According to HSE06, trigonal Th2AsON in P3m1 has a net moment of 0.00 μB/atom.
According to r2SCAN+D4, tetragonal TiNbCl in P4/nmm has a net moment of 0.00 μB/atom.
At the r2SCAN+rVV10 level, orthorhombic ordered Cs0.2Na0.8Cl in Pmmn shows a net moment of 0.00 μB/atom.
At the r2SCAN level, NaGdCuI5 in P-1 shows a net moment of 0.88 μB/atom.
At the PBE level, Nb2OsB2 in P4/mnc shows a net moment of 0.00 μB/atom.
According to r2SCAN, tetragonal Hf2NiGa8 in P4/mmm has a net moment of 0.00 μB/atom.
At the r2SCAN level, orthorhombic AgPtF6 in Cmcm shows a net moment of 0.00 μB/atom.
According to r2SCAN, orthorhombic LuInF6 in Imma has a net moment of 0.00 μB/atom.
According to r2SCAN, HoMgPd in P-62m (remark: 4f moments left out) has a net moment of 0.00 μB/atom.
At the r2SCAN+rVV10 level, monoclinic Cu2CdO4 in C2/m shows a net moment of 0.00 μB/atom.
At the PBE level, NaUN2 in R-3m shows a net moment of 0.25 μB/atom.
According to r2SCAN+rVV10, orthorhombic TlW6Br9Cl4 in Imm2 has a net moment of 0.00 μB/atom.
At the r2SCAN+U+rVV10 level, tetragonal Rb2CrVCl6 in I4/m shows a net moment of 0.00 μB/atom.
At the r2SCAN level, tetragonal Ti6PdCu2 in I4/mmm shows a net moment of 0.00 μB/atom.
According to r2SCAN, double perovskite Sr2InIrO6 has a net moment of 0.00 μB/atom.
According to PBE, cubic CsTlTe in F-43m has a net moment of 0.00 μB/atom.
According to r2SCAN+rVV10, triclinic CaMgP2Se6 in P-1 has a net moment of 0.00 μB/atom.
At the r2SCAN+rVV10 level, costibite (CoSbS) shows a net moment of 0.00 μB/atom.
At the PBE level, cubic Li7Al in Im-3m shows a net moment of 0.00 μB/atom.
According to r2SCAN+U, olivine LiFePO4 has a net moment of 0.00 μB/atom. When it is measured, the saturation moment per atom is 0.6286 μB (orthorhombic olivine, single crystal, in a saturating field, 5 K, pulsed-field magnetization).
According to r2SCAN, monoclinic LiCaAgC4 in Cm has a net moment of 0.00 μB/atom.
At the r2SCAN+U level, orthorhombic Sr3Co2O5Cl2 in Fmmm shows a net moment of 0.00 μB/atom.
At the r2SCAN level, cubic LiPrPb6 in Fm-3m (remark: 4f moments left out) shows a net moment of 0.00 μB/atom.
According to r2SCAN+D4, rhombohedral ordered SeBr1.5Cl0.5 in R3 has a net moment of 0.00 μB/atom.